Calculated properties

Crystal; Space group; Case; Theory; Remark; Result; measured
Mn(CO3)2; P21/c; -; r2SCAN+U; -; "Mn RMS displacement per axis at 298 K 0.068 Å; C RMS displacement per axis at 298 K 0.076 Å; O RMS displacement per axis at 298 K 0.091 Å"; -
AlS5Sr2Ti; Cmc21, no. 36; -; r2SCAN shifted to the HSE06 gap; -; photon energy at which the direct absorption coefficient reaches 10 μm⁻¹ 4.38 eV; -
Ba2O11Te2V2; P21/m, no. 11; structure relaxed at the r²SCAN level; G0W0 from r2SCAN, plus r2SCAN's shift by spin-orbit coupling; -; theoretical minimum direct energy gap 5.19 eV; -
Mn6GeSi; P4/mmm; -; r2SCAN + spin-orbit coupling; -; "magnetocrystalline anisotropy constant 1.66 MJ/m³; E_MAE 0.17 meV per magnetic atom; magnetocrystalline anisotropy field μ₀H_A 16 T; magnetic hardness parameter κ 5.52; theoretical limit of the magnetic energy product (BH)_max 14 kJ/m³"; -
YRhAgAu; Pmmm; 197Au Mössbauer spectrum; r2SCAN meta-GGA; -; "quadrupole splitting ΔEQ of Au 1.79 mm/s; zz component of the Au electric-field-gradient tensor in its principal axis system 15.5 ×10²¹ V/m²; η of the EFG at Au 0.75"; -
AgAu2Bi2; P4/mbm; 197Au Mössbauer spectrum; r2SCAN meta-GGA; -; "quadrupole splitting ΔEQ of Au -0.44 mm/s; zz component of the Au electric-field-gradient tensor in its principal axis system -4.03 ×10²¹ V/m²; η of the EFG at Au 0.36"; -
BaCu2Se4Sn; Ama2, no. 40; -; GW (G0W0 from r2SCAN); -; "theoretical minimum direct energy gap 1.56 eV; quasiparticle renormalization factor Z at the VBM 0.69; quasiparticle weight at the conduction band minimum 0.76; theoretical band gap in the presence of spin-orbit coupling 1.53 eV; theoretical min. direct gap (incl. SOC) 1.53 eV"; band gap = 1.8 eV, band gap = 1.72 eV (powder)
LuBiO3; R3c; holes; HSE06 + spin-orbit coupling; -; "Seebeck coefficient α for a doping density of 1e+18/cm³ at 300 K 756 μV K⁻¹; Seebeck coefficient α for a doping density of 1e+19/cm³ at 300 K 558 μV K⁻¹; Seebeck coefficient α for a doping density of 1e+20/cm³ at 300 K 360 μV K⁻¹; Seebeck coefficient α for a doping density of 1e+21/cm³ at 300 K 170 μV K⁻¹"; -
AuC2Sc3; P63/mmc, no. 194; Au-197 Mossbauer data; r2SCAN meta-GGA; -; "quadrupole splitting ΔEQ of Au 1.85 mm/s; zz component of the Au electric-field-gradient tensor in its principal axis system 17.5 ×10²¹ V/m²; η of the EFG at Au 0.00"; -
LuO9P3; Cc, no. 9; at T = 300 K; r2SCAN meta-GGA; -; "Γ_4ph as a percentage of Γ_total for heat-carrying phonons 15; tunnelling contribution as a percentage of thermal conductivity 26"; -
CaCuN; P42/mmc, no. 131; free holes; HSE06 + spin-orbit coupling; -; "Seebeck coefficient α for a doping density of 1e+18/cm³ at 600 K 808 μV K⁻¹; Seebeck coefficient α for a doping density of 1e+19/cm³ at 600 K 610 μV K⁻¹; Seebeck coefficient α for a doping density of 1e+20/cm³ at 600 K 412 μV K⁻¹; Seebeck coefficient α for a doping density of 1e+21/cm³ at 600 K 219 μV K⁻¹"; -
La4Pt9Al24; P-1; -; r2SCAN meta-GGA; -; number of electrons per f.u. not assigned to any atom 2.29; -
B-Nb2O5; C2/c, no. 15; niobium interstitial; r2SCAN with HSE06 band edges; further charges may be stable; "E_ZPL (hole capture, initial charge +4) 3.25 eV; dFC (hole capture, initial charge state +4) 1.13 eV; average phonon energy for hole capture in charge state +4 66 meV; S (Huang–Rhys, lower bound) for h⁺ capture at q = +4 17.0; classical energy barrier for hole capture by multiphonon emission at charge +4 1.00 eV; PL band maximum ħω_max for radiative capture of a VBM hole in charge state +4 2.12 eV"; -
MoO6SiV2; P1, no. 1; -; r2SCAN+U; -; "V RMS displacement per axis at 0 K 0.037 Å; Mo RMS displacement per axis at 0 K 0.031 Å; Si RMS displacement per axis at 0 K 0.040 Å; O RMS displacement per axis at 0 K 0.050 Å"; -
Cu2HfSe3; C2/m, no. 12; -; r2SCAN + spin-orbit coupling; The undoped crystal's own electrons and holes change the coefficient by 10 μV/K or more up to 10¹⁸ per cm³ at 600 K and up to 10¹⁹ at 900 K, and the second set's often at heavier doping and lower temperature too. Those values, of which some even have their sign reversed, hang on the gap, and on giving electrons and holes the same relaxation time. r2SCAN usually makes a gap too narrow; "thermoelectric power of the undoped crystal along its least conducting principal axis at 300 K -187 μV K⁻¹; thermoelectric power of the undoped crystal along its least conducting principal axis at 600 K -105 μV K⁻¹; thermoelectric power of the undoped crystal along its least conducting principal axis at 900 K 7 μV K⁻¹"; -
NSb2Sr4; I4/mmm, no. 139; -; r2SCAN + spin-orbit coupling; -; N orbital moment for magnetization along the c axis -0.023 Bohr magnetons; -
amorphous Co89Y11; -; -; r2SCAN meta-GGA; "a learned potential made the glass; the density missed its lab check"; "mean coordination by solid-angle shells 12.310; mean bond length by solid-angle shells 2.616 Å"; -
Bi2MgMnO6; R3, no. 146; -; r2SCAN + spin-orbit coupling; -; "magnetocrystalline anisotropy constant 0.090 MJ/m³; E_MAE 0.067 meV per magnetic atom"; -
Mn2ScSi2; I4/mmm, no. 139; -; r2SCAN + spin-orbit coupling; -; "magnetocrystalline anisotropy constant 1.04 MJ/m³; E_MAE 0.24 meV per magnetic atom"; -
CrPd9Zn2; P4/mmm, no. 123; -; r2SCAN + spin-orbit coupling; -; "magnetocrystalline anisotropy constant -0.25 MJ/m³; E_MAE -0.27 meV per magnetic atom"; -
KAu(IO3)4; C2; -; r2SCAN meta-GGA; -; "K RMS displacement per axis at 298 K 0.166 Å; Au RMS displacement per axis at 298 K 0.103 Å; I RMS displacement per axis at 298 K 0.109 Å; O RMS displacement per axis at 298 K 0.141 Å"; -
C12H2AgBr2N4; P-1, no. 2; -; r2SCAN + spin-orbit coupling; The undoped crystal's own electrons and holes change the coefficient by 10 μV/K or more up to 10¹⁸ per cm³ at 300 K, up to 10²⁰ at 600 K and up to 10²⁰ at 900 K, and the second set's often at heavier doping and lower temperature too. Those values hang on the gap, and on giving electrons and holes the same relaxation time. r2SCAN usually makes a gap too narrow. HSE06 gives these bands a gap of 0.55 eV; thermopower S (undoped, T = 300 K) 10 μV K⁻¹; -
SrAu2Al5; Immm; -; r2SCAN meta-GGA; -; "abs(CQ) for Au 26.9 MHz; highest NQR transition frequency for Au 15.3 MHz"; -
In3PtRhTi3; P-6, no. 174; -; r2SCAN meta-GGA; -; "zz component of the Pt electric-field-gradient tensor in its principal axis system 10.8 ×10²¹ V/m²; η of the EFG at Pt 0.25"; -